{"compound": "Tm₂Te₄O₁₁", "space_group": "C2/c, no. 15", "method": "r²SCANh", "remark": "4f levels left out", "theoretical direct band gap [eV]": 4.68, "theoretical E_g^SOC [eV]": 4.55}
{"compound": "Ag2InGaTe2Se2", "space_group": "C2", "method": "an optimally tuned hybrid (PBE-based)", "tuned short-range exact-exchange admixture [%]": 31.4, "mean-square spread of the Wannier orbital chosen for optimal tuning [Å²]": 3.22}
{"compound": "In₄S", "space_group": "I4/m, no. 87", "method": "r²SCAN+rVV10", "magnetization M [μB per atom]": 0.0}
{"compound": "ScAlCO", "space_group": "P63mc", "method": "r²SCAN, Reuss's bound at 300 K", "bulk modulus in the Reuss approximation at T = 300 K from the r2SCAN meta-GGA [GPa]": 178.6}
{"compound": "Al₂SiTe", "space_group": "Pna2₁, no. 33", "method": "r2SCAN meta-GGA", "magnetization M [μB per atom]": 0.0}
{"compound": "La₃IrO₇", "space_group": "Cmcm, no. 63", "method": "r2SCAN meta-GGA", "magnetization M [μB per atom]": 0.0}
{"compound": "Mo₂TeSe₃", "space_group": "Pbcm, no. 57", "system": "temperature: 300, bands: hse06, carriers: electrons, doping: 19", "method": "strained cells' levels (r²SCAN, without spin-orbit coupling)", "deformation potential constant E_1 for electrons [eV]": 1.6}
{"compound": "MgCuAs", "space_group": "F4̄3m, no. 216", "method": "r2SCAN meta-GGA", "formation enthalpy [eV per atom]": -0.4}
{"compound": "SrGaGe", "space_group": "P6₃/mmc, no. 194", "method": "r2SCAN meta-GGA", "electrical resistivity due to phonon scattering at 300 K in the direction of highest conductivity (r²SCAN plus any spin-orbit coupling correction) [micro-ohm cm]": 72.91}
{"compound": "HgZn2Te3", "space_group": "Cc", "system": "(010) surface", "method": "r²SCAN+rVV10", "E_surf [J m⁻²]": 0.3}
{"compound": "Y₃GaS₆", "space_group": "Cmc2₁, no. 36", "observed": "band gap 2.88 eV (powder, optical absorption edge)", "method": "r2SCAN meta-GGA", "theoretical band gap E_g [eV]": 2.5}
{"compound": "HgIn₄As₄Se", "space_group": "R3m, no. 160", "system": "temperature: 300, grain: 20, mass of: Hg, mass: 114.8", "method": "Boltzmann equation in r²SCAN+rVV10, with Hg's mass set to 114.8", "remark": "without scattering by electrons", "κ_L along b at 300 K (r2SCAN, phonon BTE, modified mass for one element) [W/(m K)]": 3.75, "c-axis lattice thermal conductivity at 300 K from the Boltzmann transport equation in r2SCAN with the atomic mass of one element altered [W/(m K)]": 1.63, "orientationally averaged lattice thermal conductivity κ_lat with boundary scattering in 20 nm grains and the mass of one element changed (r²SCAN-BTE, T = 300 K) [W/(m K)]": 1.39}
{"compound": "KInBr4", "space_group": "Pnna", "method": "AMSET without the carriers' screening of phonons (r²SCAN's bands fitted to HSE06's, with spin-orbit coupling)", "polar optical phonon (POP) fraction of intrinsic hole scattering at 600 K [%]": 98, "p-type power factor anisotropy at 600 K (AMSET, best-axis peak over worst-axis value at the same doping)": 4.3, "p-type PF_max (AMSET, best axis, 600 K) [μW/(cm K²)]": 0.5, "σ (p = 10¹⁹ cm⁻³, 600 K, AMSET) [S/cm]": 0.00, "hole drift mobility μ computed using AMSET at a carrier density of 10¹⁹ cm⁻³ and 600 K [cm² V⁻¹ s⁻¹]": 0.0}
{"compound": "BiSc4Te3", "space_group": "I4/mmm", "method": "r2SCAN meta-GGA", "density [g cm⁻³]": 6.19, "ΔE vs. competing phases [meV/atom]": 60, "E_coh per atom [eV per atom]": 4.32, "D(E_F) [per eV per atom]": 0.64}
{"compound": "Ti(SeO₃)₂", "space_group": "P2₁/c, no. 14", "observed": "volume 13.75 Å³/atom (diffraction)", "method": "r2SCAN meta-GGA", "volume per atom [Å^3/atom]": 14}
{"compound": "AlMoO₃", "space_group": "P2₁/m, no. 11", "method": "Boltzmann equation in r²SCAN+U", "r2SCAN+U coherence fraction κ_C/(κ_P + κ_C) at 300 K [%]": 0.71, "r2SCAN+U average phonon linewidth-to-frequency ratio at 300 K [%]": 0.9}
{"compound": "Sc7Si2Te2", "space_group": "Imm2", "method": "PBEsol, Reuss's bound at 300 K", "Reuss lower bound on the bulk modulus at T = 300 K from GGA-PBEsol [GPa]": 77.6}
{"compound": "Ca₂PbSiN₄", "space_group": "I4̄2m, no. 121", "method": "r2SCAN meta-GGA", "K_0 [GPa]": 114}
{"compound": "AgCu₂SbS₄", "space_group": "I4̄, no. 82", "method": "r²SCAN+rVV10", "volume per atom [Å^3/atom]": 21}
{"compound": "Hf2TiO6", "space_group": "Pbcn", "method": "r2SCAN meta-GGA", "density [g cm⁻³]": 8.08, "ΔE vs. competing phases [meV/atom]": 22, "E_coh per atom [eV per atom]": 7.45}
{"compound": "ScZr₄Te₈", "space_group": "R3̄m, no. 166", "method": "r2SCAN meta-GGA", "transport spin polarisation P_t (negative for minority spin) [%]": 0.00, "minimum plasma frequency over all directions [eV]": 2.01, "plasma frequency maximized over polarization directions [eV]": 3.54, "resistivity × mean free path (ρλ) [10⁻¹⁶ Ω m²]": 26.4, "resistivity–mean free path product along the most favorable axis [10⁻¹⁶ Ω m²]": 20.3, "product of bulk resistivity and mean free path along the least favourable axis [10⁻¹⁶ Ω m²]": 65.0}
{"compound": "AsSe₂", "space_group": "P2₁, no. 4", "system": "temperature: 600, bands: hse06, carriers: holes, doping: 19", "method": "strained cells' levels (r²SCAN, without spin-orbit coupling)", "deformation potential constant for holes [eV]": 1.9}
{"compound": "Pd4Ge", "space_group": "P-1", "method": "r²SCAN, with independent particles", "film extinction coefficient at 365 nm": 2.36, "refractive index n of the film at 365 nm": 1.93}
{"compound": "CaBi₄O₉", "space_group": "P2/c, no. 13", "method": "DD-r²SCANH with spin-orbit coupling", "theoretical band gap E_g [eV]": 2.5}
{"compound": "YMnGe", "space_group": "Pnma", "observed": "volume 19.69 Å³/atom (diffraction)", "method": "r²SCAN+rVV10", "volume per atom [Å^3/atom]": 20}
{"compound": "PrMn₂Si₂", "space_group": "I4/mmm, no. 139", "method": "r2SCAN meta-GGA", "remark": "4f moments left out", "magnetization M [μB per atom]": 0.0}
{"compound": "Zn3MoN4", "space_group": "Pmn21", "method": "an optimally tuned hybrid (PBE-based)", "tuned short-range exact-exchange admixture [%]": 15.1, "mean-square spread of the Wannier orbital chosen for optimal tuning [Å²]": 1.79}
{"compound": "Cu2ScO4", "space_group": "C2/c", "method": "Boltzmann equation in r²SCAN+U", "κ_C/(κ_P + κ_C) at T = 300 K (r2SCAN+U phonon BTE) [%]": 3.00, "r2SCAN+U average phonon linewidth-to-frequency ratio at 300 K [%]": 1.1}
{"compound": "delta-SrSiO₃", "method": "a photodiode's simulation (drift-diffusion, with HSE06's gap and AMSET on r²SCAN's bands)", "η × f_3dB [GHz]": 0.00, "quantum efficiency under 193 nm illumination [%]": 0.00}
{"compound": "β-B₂O₃", "space_group": "Cmc2₁, no. 36", "observed": "B2O3 (amorphous): optical gap 7.2 eV", "method": "HSE06 hybrid DFT", "theoretical band gap E_g [eV]": 10.6}
{"compound": "Hg₃WO₆", "space_group": "P1̄, no. 2", "method": "r²SCAN+rVV10", "K_0 [GPa]": 63}
{"compound": "Hf₃TiO₈", "space_group": "I4̄2m, no. 121", "method": "HSE06 hybrid DFT", "theoretical direct band gap [eV]": 5.32}